DFT results

Within r²SCAN, ErScO3 (space group P63cm) is found to have an atomic volume of 13.1 Å³/atom.
When B2O3 (P3121) is measured, the volume is 9.05 Å³/atom (diffraction). B2O3-I was studied in r²SCAN, where its atomic volume equals 9.1 Å³/atom.
Within r²SCAN, SrPt (space group #63) is found to have an atomic volume of 26.4 Å³/atom.
Ba2ScAsO6 (space group #225) was studied in r²SCAN, where its atomic volume equals 12.8 Å³/atom.